Calculated properties

crystal & symmetry & case & lab value & functional & remark & average volume per atom [Å^3/atom] \\
\hline
CaH2S2 & P-3m1 & - & - & LDA & - & 17.3 \\
Ba2Fe2OSe2Br2 & I4/mmm & - & - & HSE06 & - & 23.9 \\
Mg4ZnSeTe4 & R3m & - & - & r2SCAN & - & 31.1 \\
BaGeS2O8 & R-3m & - & - & PBEsol & - & 12.8 \\
FeMoSe4Cl & P4/nmm & - & - & r2SCAN+rVV10 & doubtful & 28.0 \\
rock-salt InN & Fm-3m & - & InN (P63mc): volume 15.39 Å³/atom (diffraction) & PBEsol & - & 12.6 \\
scandium aluminum gallium nitride (Sc2AlGaN4) & Pm & at 20 GPa & - & r2SCAN & - & 10.9 \\
Li2TeF6 & P-31m & ordered P-31m structure with 33% unlike-atom pairs & - & PBEsol & - & 11.4 \\